Computed values

Task: estimate the r2SCAN+rVV10 result for fcc La (Fm-3m) (no spin).
Answer: volume 35.9 Å³/atom
When La (Fm-3m) is measured, the volume is 37.13 Å³/atom (diffraction).

Q: What does r2SCAN give for Gd3VO6 (Cmc21)?
A: The density is 7.35 g/cm³, the energy above competing phases is 67 meV/atom and the cohesive energy is 6.80 eV/atom.

Task: estimate the HSE06 result for MgAgAs-type ScAuSn.
Answer: computed least direct gap 1.72 eV and computed band gap with spin-orbit coupling 0.17 eV

Q: What does vdW-DF3-opt2 give for cubic GeTe?
A: The density is 6.24 g/cm³ and the energy above competing phases is 11 meV/atom.
Experimentally, it has a density of 6.14 g/cm³ (halite).

Q: What does r2SCAN+rVV10 give for the BaCdGeTe₄ (320) surface (Ama2) (remark: may be polar)?
A: The surface energy is 0.46 J/m2.

Task: estimate the r2SCAN result for the (001) surface of Sr3Ni3Si7 (Amm2) (no spin).
Answer: surface energy 1.18 J/m2

Task: estimate the r2SCAN result for ordered Hf₀.₅Zr₀.₅Re (Fm-3m).
Answer: density 15.16 g/cm³, cohesive energy 7.06 eV/atom and states at Fermi level 0.628 per eV per atom

Task: estimate the r2SCAN result for LiBa₁₆Ag₇Sc₈O₃₂ (I4/mmm).
Answer: density 5.59 g/cm³, energy above competing phases 11 meV/atom and cohesive energy 5.50 eV/atom